Simulation summary

Crystal & Space group & System & Method & Remark & Result & observed \\
\hline
Mn3SnN & R-3m & at 4 GPa & LDA & - & density of states within about 0.4 eV of the Fermi energy 0.930 states/eV per atom; largest on-site spin moment 1.809 Bohr magnetons & Mn3SnN (Pm-3m) at ambient pressure: ordered moment 2.5 μB (powder, for Mn, 250 K, neutron diffraction) \\
hexagonal Eu$_3$PBi & P-6m2 & - & r2SCAN & - & net magnetic moment μ 4.20 μ_B/atom & - \\
B20 CoGe & P213 & - & r2SCAN+rVV10 & - & calculated E$_{gap}$ 0.00 eV & band gap 0 eV (metallic, no gap) \\
Co & Fm-3m & - & PBEsol & - & θ$_D$ from elastic constants 543.3 K & Debye temperature 410 K (cubic) \\
orthorhombic ordered Mg$_{0.5}$Cd$_{0.5}$Se$_{0.25}$Te$_{0.75}$ & Fmm2 & - & PBEsol & - & maximum distance from Te to its first-shell neighbors 2.816 Å & - \\
orthorhombic manganese nickel fluoride (MnNiF$_4$) & Cmmm & - & PET-OMat-S (machine-learned potential) & - & bulk elastic modulus 94 GPa & - \\
rhombohedral AgAsS$_2$ & R-3 & - & PET-MAD-S 1.6 (machine-learned potential) & - & volume 22.3 Å³/atom & volume 21.44 Å³/atom (diffraction) \\
orthorhombic ordered Si$_{0.5}$Sn$_{0.5}$ & Fmmm & - & GFN1-xTB (tight binding) & doubtful: it relaxed to a cell whose proportions differ from the given one's by over 8%; without LO-TO splitting & top zone-centre optical mode 496 cm^-1 & - \\
hexagonal Fe$_3$GeS$_4$O & P-6m2 & keeping the V$_3$GeS$_4$O lattice & PBEsol & - & net magnetic moment μ 1.24 μ_B/atom & - \\
cubic BaSnO3 & Pm-3m & -0.5% uniaxial strain along [001] & HSE06@PBE & - & calculated minimum direct energy gap 2.972 eV & unstrained BaSnO3 (cubic perovskite, Pm-3m): smallest direct gap 3.1 eV (single crystal, optical transmission) \\
orthorhombic lutetium aluminum oxide (LuAlO$_3$) & Imma & under +3% shear between [100] and [010] & PBE0@PBE & - & calculated minimum direct energy gap 7.163 eV & - \\
tetragonal iridium platinum nickel germanide (IrPt$_2$NiGe$_2$) & P-4m2 & - & PBE & - & density of states within about 0.2 eV of the Fermi energy 0.383 states/eV per atom & - \\
tetragonal TlGaSeTe & P4/mbm & - & LDA & - & total energy with respect to the Fmmm-ordered phase -6.203 meV/atom & - \\
orthorhombic Co$_3$Ni$_2$Ge$_2$Si$_3$ & Cmmm & - & PBE & - & density of states within about 0.2 eV of the Fermi energy 0.597 states/eV per atom; near-E$_F$ spin polarization -15.86 %; largest on-site spin moment 0.466 Bohr magnetons & - \\
pyrochlore Y$_2$Ge$_2$O$_7$ & - & - & LDA (VWN) & - & calculated minimum direct energy gap 3.476 eV & - \\
Al2TiO5 & Cmc21 & +3% uniaxial strain along [010], other dimensions held & PBEsol & - & uniaxial normal stress (compression negative) 9.628 GPa & - \\
orthorhombic hafnium tungsten ruthenium nitride (Hf$_2$WRuN$_4$) & Pmmm & - & PBEsol & - & calculated E$_{gap}$ 0.00 eV & - \\
rhombohedral GeBi$_2$S$_2$Te$_2$ & R3m & - & rVV10 & - & heat of formation -0.06 eV atom⁻¹ & - \\
La3Sc3Hg2C2 & P-4m2 & - & PET-MAD-S 1.6 (machine-learned potential) & - & volume 23.1 Å³/atom & - \\
monoclinic chromium molybdenum oxide (CrMoO$_6$) & Pm & - & HSE06 & - & calculated minimum direct energy gap 2.674 eV & - \\
trirutile NiTa$_2$O$_6$ & - & spin-polarized, FM & PBEsol+U & - & volume 11.2 Å³/atom & NiTa2O6 (P42/mnm): volume 11.33 Å³/atom (diffraction) \\
double perovskite Ba$_2$ScTaO$_6$ & Fm-3m & - & r2SCAN & - & electron effective mass m* 0.57 m_e & - \\
tetragonal SrC$_2$ & I4/mmm & +1.5% strain applied along the [110] axis & PET-OMAD-S (machine-learned potential) & - & energy relative to the unstrained structure 1.179 meV/atom; uniaxial normal stress (compression negative) 1.311 GPa & - \\
Cd2SeSO8 & Amm2, no. 38 & +0.8% isotropic strain within the (001) plane & PBE & - & electron effective mass m* 0.41 m_e & - \\